Simulation summary

Ta2TiPt2Se10 (Cm), sheet, 2 layers; r²SCAN+D3(BJ); calculated energy band gap 0.0 eV
MgTi2Ir2, (101) film, about 11 Å thick (on the ordered crystal's own axes); optB88-vdW; calculated energy band gap 0.0 eV
WMoS₂Se₂ (P2/m), ultrathin sheet, thickness of 2 layers; HISS+SOC; calculated energy band gap 1.8 eV; vs observed: WMoS2Se2 (alloy, P63/mmc): optical gap = 1.74 eV (nanostructure, UV-Vis absorbance)
(100) In₂Te surface (C2/m), 12.9 Å thin film; HSE; calculated energy band gap 0.0 eV
Y₂ScInN (P4/mmm); r²SCAN; calculated energy band gap 0.0 eV
SrAuP, (100)-oriented film, approximately 8 Å thick, indexed in the ordered unit cell, with Ag on the outermost Au sites; r²SCAN; calculated energy band gap 0.0 eV
CrPd2O6 (C2/m), sheet, 3 layers; HSE; calculated energy band gap 0.0 eV
MgPb₄S₄Se (C2/m); HSE; calculated energy band gap 1.1 eV
(100) PbB₂Se₄ surface (I422), 7.4 Å thin film; r²SCAN; calculated energy band gap 1.9 eV
Cs2OsO2Cl4 (I4/mmm); SG4; calculated energy band gap 1.8 eV
(11-20) Y₄N₃ surface (R-3m), 5.2 Å thin film; HSE; calculated energy band gap 0.0 eV
(010) Ti₂NiAs surface (P2₁/m), 5.4 Å thin film; HSE; calculated energy band gap 0.0 eV